Simulation summary

Compound, Symmetry, Method, Result, measured
rhombohedral bismuth bromide (BiBr3), R-3, HSE06+D3, calculated minimum direct band gap 3.50 eV; theoretical density 5.50 g/cm3, BiBr3 (P21/c): density = 5.594 g/cm³
orthorhombic BaAg2SiS4, I222, r²SCAN+rVV10, calculated minimum direct band gap 1.63 eV, "BaAg2SiS4 (I-42m): smallest direct gap = 2.7 eV (powder, diffuse reflectance)"
B2AsP, R3m, HSE06, calculated minimum direct band gap 3.74 eV, -
orthorhombic strontium imide (SrNH), Pnma, r²SCAN+rVV10, calculated minimum direct band gap 2.33 eV, -
W2O5Cl2, C2/m, HSE06, calculated minimum direct band gap 3.36 eV, -
monoclinic CsKHfCl6, P21/m, HSE06, calculated minimum direct band gap 5.48 eV, -
tetragonal Tl2HgSnS4, I-42m, HSE06, calculated minimum direct band gap 1.50 eV, -
rhombohedral (HF)3(NF3), R3, HSE06, calculated minimum direct band gap 9.18 eV, -
α-tetraphosphorus tetrasulfide, -, HSE06, calculated minimum direct band gap 2.95 eV, -
Li4P2S6, P-31m, r2SCAN, calculated minimum direct band gap 2.99 eV, "Li4P2S6 (trigonal P321): band gap = 3.74 eV (powder, diffuse reflectance spectroscopy)"
Mg3WO6, R3, HSE06, calculated minimum direct band gap 5.02 eV, -
La(CN2)F, Cmcm, HSE06, calculated minimum direct band gap 3.95 eV, -